{"compound": "NiPdAgSn", "space_group": "P4/mmm", "system": "2 + 2 superlattice", "method": "SevenNet-l3i5 (machine-learned potential)", "remark": "doubtful: it relaxed to a cell whose proportions differ from the given one's by over 8%", "formation energy [eV per atom]": -0.24}
{"compound": "Cs2PtC2", "space_group": "P-3m1", "method": "DFT-r2SCAN", "formation energy [eV per atom]": -0.23}
{"compound": "M-type LuTaO4", "space_group": "C2/c", "method": "HSE06@PBE", "computed band gap [eV]": 5.96}
{"compound": "La2SbF2Br", "space_group": "P4mm", "method": "DFT-PBE", "volume [Å³ per atom]": 23.3}
{"compound": "GeSSe", "system": "2D sheet", "method": "PBEsol+D3", "remark": "doubtful", "electron affinity [eV]": 5.68}
{"compound": "Cs2Se", "space_group": "Fm-3m", "method": "GW (G0W0 from PBE)", "computed band gap [eV]": 3.26}
{"compound": "Ti2TaNbMo4", "space_group": "P2/m", "system": "1 + 1 superlattice", "method": "DFT (LDA)", "remark": "doubtful: it includes the strain energy of another functional's geometry", "formation energy [eV per atom]": -0.07}
{"compound": "Mg2CdZnSe4", "space_group": "C2/m", "method": "DFT-r2SCAN", "formation energy [eV per atom]": -1.00}
{"compound": "anatase HfO2", "space_group": "I41/amd", "method": "DFT-PBE", "volume [Å³ per atom]": 14.2, "measured": "HfO2 (P21/c): volume 11.53 Å³/atom (diffraction)"}
{"compound": "BiSbSe2Te", "system": "sheet", "method": "r2SCAN+D3(BJ)", "computed smallest direct gap [eV]": 1.354}
{"compound": "wurtzite AlP", "method": "GFN1-xTB (tight binding)", "volume [Å³ per atom]": 21.5}
{"compound": "SrCaFe2O4", "space_group": "P4/mmm", "system": "superlattice with 2/2 periodicity", "method": "DFT-PBEsol", "volume [Å³ per atom]": 12.1}